We ran PET-MAD-S 1.6 (machine-learned potential) on Al2PtMo in P4/mmm (remark: doubtful: it relaxed to a cell whose proportions differ from the given one's by over 8%) and found that its C44 is 109.2 GPa, its polycrystalline Poisson's ratio ν (Hill average) is 0.320, its longitudinal sound velocity vl (polycrystalline) is 5.360 km s⁻¹, its polycrystalline transverse sound velocity is 2.759 km s⁻¹ and its θD from the mean sound velocity is 375.8 K. When CrPb2SbO6 in C2/m is calculated with DFT (r2SCAN), the bulk elastic modulus is 173 GPa. When Pd4Rh2La in I4/mmm is calculated with MACE-MPA-0 (machine-learned potential), the C44 is 38.86 GPa, the polycrystalline Poisson's ratio ν (Hill average) is 0.351, the longitudinal sound velocity vl (polycrystalline) is 4.076 km s⁻¹, the polycrystalline transverse sound velocity is 1.954 km s⁻¹ and the θD from the mean sound velocity is 251.6 K. We ran GFN1-xTB (tight binding) on h-boron nitride in P63/mmc (remark: without LO-TO splitting) and found that its top zone-centre optical mode is 1254 cm^-1. Experiment gives it a highest zone-centre phonon of 1370 cm⁻¹ (hexagonal, Lorentz oscillator parameters from literature infrared data). When VNbO5 in P4/nmm is calculated with hybrid DFT (HSE06), the computed electronic band gap is 3.16 eV. We ran MACE-MPA-0 (machine-learned potential) on ZrNb2Mn in Immm and found that its polycrystalline shear modulus in the Voigt-Reuss-Hill approximation is 44.47 GPa, its VRH Young's modulus is 121.0 GPa, its polycrystalline Poisson's ratio ν (Hill average) is 0.361, its longitudinal sound velocity vl (polycrystalline) is 5.052 km s⁻¹, its polycrystalline transverse sound velocity is 2.358 km s⁻¹ and its θD from the mean sound velocity is 306.0 K. When KTlSi in P-6m2 is calculated with r2SCAN+D4, the enthalpy of formation is 0.07 eV atom⁻¹. We ran PET-OMat-S (machine-learned potential) on Zn3Be2S4Se in I-4m2 (strained +1.2% in shear between [100] and [001]) and found that its energy relative to the unstrained structure is 0.423 meV atom⁻¹ and its shear stress is 0.621 GPa.